Computed values

r²SCAN+rVV10 predicts that a TiAl4(1 0 0) slab (C2/m, no. 12) (film thickness 7.2 Å) (remark: doubtful: it includes the strain energy of another functional's geometry) has a surface formation energy of 1.70 J/m². r²SCAN gives BaPbLaPO6 (F-43m, no. 216) a cell volume per atom of 13.7 Å³/atom. r²SCAN predicts that Y4Hf3SnO14 (R-3m) has an enthalpy of formation of -3.68 eV atom⁻¹. PBE+D3(BJ) gives InAl2N3 (P3m1, no. 156) a calculated width of the largest electronic gap close to EF of 0.786 eV and a calculated highest occupied to lowest unoccupied eigenvalue gap of 0.786 eV. LDA predicts that TaNbAs2P2 (Cm, no. 8) has a calculated energy gap of 0.00 eV. GGA-PBEsol predicts that an Ag(1 1 1) slab (Fm-3m, no. 225) (film thickness 7.2 Å) has a work function Φ of 4.73 eV. When it is measured, the work function is 4.46 eV ((111) face). PET-MAD-S 1.6+D3(BJ) (machine-learned potential) predicts that a NbNO(1 1 0) slab (I4_1md, no. 109) (film thickness 5.6 Å) has a surface formation energy of 1.55 J/m². GGA-PBE predicts that a neutral P-on-Ga antisite (next to 1 As and 3 P) in CuPt-ordered GaP0.5As0.5 (vs. pure elements, 28 atoms/cell) has a ΔEf of 2.54 eV.